rock salt ZrN(001) surface, 4.6 Å thin film
functional: LDA
remark: doubtful: it includes the strain energy of another functional's geometry
surface energy: 1.84 J/m²

TaWN₂ [P3m1, no. 156]
functional: PBE
lattice constant a: 3.061 Å
lattice constant c: 6.198 Å
density: 12.97 g/cm³
mean distance to the nearest neighbour: 1.977 Å
shortest distance between two atoms: 1.965 Å

CuBiOTe(100) surface [P4/nmm, no. 129], 4.1 Å thin film
functional: PBE
surface energy: 0.24 J/m²

LiAg₂(0001) surface [P-3m1, no. 164], 20.5 Å thin film
functional: PBE
work function: 3.98 eV

cubic SrTiO₃
functional: PBEsol+U
volume: 11.9 Å³ per atom
measured: volume 11.91 Å³/atom (diffraction)

hcp Li(0001) surface [P6₃/mmc, no. 194], 7.6 Å thin film
functional: RPBE
surface energy: 0.55 J/m²

MgO(001) surface, 8.3 Å thin film
functional: r2SCAN
surface energy: 1.10 J/m²
measured: surface energy 1.2 J/m² (rock-salt, (001) face)

Pb₂ZrTiO₆(010) surface [Amm2, no. 38], 16.1 Å thin film
functional: LDA
remark: doubtful: it includes the strain energy of another functional's geometry
surface energy: 0.95 J/m²